formula	symmetry	system	expt.	method	remark	result
Fe2PtNi	#47	+2% biaxial strain in the (001) plane	-	SevenNet-0 (machine-learned potential)	-	cell volume per atom 13 Å³ per atom
Nowotny–Juza lithium zinc phosphide	-	+2.25% uniaxial strain along [110]	unstrained LiZnP (F-43m): volume = 16.08 Å³/atom (diffraction)	PET-MAD-S 1.6 (machine-learned potential)	-	cell volume per atom 16 Å³ per atom
PdPt3SiGe3	#6	-	-	r²SCAN	-	shortest bond length from Ge to its first coordination sphere 2.474 angstrom; distance from germanium to the furthest atom in its first coordination sphere 3.017 angstrom
TiRuO3	R3c	+1% uniaxial strain along [0001]	-	r²SCAN	-	lattice constant a 4.856 angstrom; lattice parameter c 15.09 angstrom; crystal density 6.368 g/cm³; mean NN distance 1.964 angstrom; shortest bond length from Ti to its first coordination sphere 1.942 angstrom; distance from titanium to the furthest atom in its first coordination sphere 2.111 angstrom
ZrZnP	#189	on the lattice of ZrCoP	-	GGA-PBE	-	density of electronic states g(E) within roughly 0.2 eV on either side of the Fermi level 0.464 states/eV per atom
silicon carbide	#44	-4.5% biaxial strain in the (001) plane	-	GGA-PBE	-	distance from carbon to the furthest atom in its first coordination sphere 1.580 angstrom; perpendicular strain ε⊥ along the (001) normal 2.759 %
C15 TaV2	-	on the lattice of HfV2	unstrained TaV2 (C-15, Fd-3m): band gap = 0 eV (a metal, no gap)	SCAN	-	theoretical band gap Eg 0.0 eV
α-cesium tin bromide	-	-	-	HSE06@PBE	-	theoretical smallest valence-to-conduction band gap at the same k-point 1.244 eV
SnV2S6	-	two-dimensional structure	-	WC	-	WF 5.9 eV
potassium tetrafluoropalladate(II)	#123	-	-	TPSS	doubtful	electron band mass 2.79 mₑ
BScN2	#115	-	-	GGA-PBEsol	-	lowest q = 0 optical phonon frequency ν_opt (minus sign if imaginary) 211.8 cm⁻¹
PbCd4Te5	#12	-	-	GGA-PBEsol	-	density of electronic states g(E) within roughly 0.2 eV on either side of the Fermi level 0.145 states/eV per atom
YTlGe	#63	-	-	LDA+SOC	-	density of electronic states g(E) within roughly 0.2 eV on either side of the Fermi level 0.519 states/eV per atom
InGaS2	#187	+4.5% biaxial strain in the (0001) plane	-	optB88-vdW	-	strain-induced change in total energy 28.91 meV/atom; avg. in-plane stress (+ = tension) 3.693 GPa
beta-tin nitride	#176	-	-	PET-OMAD-S (machine-learned potential)	without LO-TO splitting	highest optical phonon frequency at Γ 755 cm⁻¹
ZrS2	Pca21	-	ZrS2 (P-3m1): bulk modulus = 32.7 GPa (powder, synchrotron XRD without pressure medium)	PET-OMAD-S (machine-learned potential)	-	bulk modulus B 92 GPa
SnWO5	#6	-	-	LDA	doubtful: the gap is so narrow that the bands may be inverted	directional harmonic mean hole mass ⟨1/mh*⟩⁻¹ 1.944 mₑ
RuCu	Pm-3m	-	-	GGA-PBEsol	-	cell volume per atom 12 Å³ per atom
MgZn4S5	#160	at 8 GPa	-	LDA	-	electron band mass 0.20 mₑ
TiSiC2	#156	-	-	revPBE	-	directional harmonic mean hole mass ⟨1/mh*⟩⁻¹ 0.690 mₑ
LiRh3Co2O8	R3m	-	-	PBE+U	-	E_f -1.4 eV atom⁻¹
MoFeNi2P2	#38	+2% biaxial strain in the (001) plane, other dimensions held	-	GGA-PBEsol	-	theoretical band gap Eg 0.0 eV
platinum dialuminide	#225	on the lattice of PtIn2	-	GGA-PBE	-	density of electronic states g(E) within roughly 0.2 eV on either side of the Fermi level 0.473 states/eV per atom; average Fermi velocity 9.068 10⁵ m/s
InAlPAs	#160	-	-	HSE	-	theoretical smallest valence-to-conduction band gap at the same k-point 1.560 eV